formula & space group & case & measured & method & volume per atom [Å³/atom] \\
\hline
Bi₃SbTe₆ & R3m & - & - & PBE+D3 & 34.4 \\
cubic GaN & - & +3% (110) biaxial strain & unstrained GaN (P63mc): volume = 11.52 Å³/atom (diffraction) & Stillinger-Weber (force field) & 11.9 \\
LiNiSn₂ & P-3m1 & - & - & PBE & 20.2 \\
LaInN2 & P4/mmm & at 3 GPa & - & PET-OMat-S (machine-learned potential) & 16.0 \\
PbZr3O4Cl6 & Fm-3m & at 12 GPa & - & r2SCAN+rVV10 & 15.5 \\
Zn2Hg2Se3Te & Pm & at 4 GPa & - & PET-MAD-S 1.6+D3(BJ) (machine-learned potential) & 25.2 \\
half-Heusler YPtBi & - & - & - & PET-MAD-S 1.6+D3(BJ) (machine-learned potential) & 24.6 \\
A15 Cr₃Si & - & - & volume = 11.81 Å³/atom (diffraction) & PBE & 11.5 \\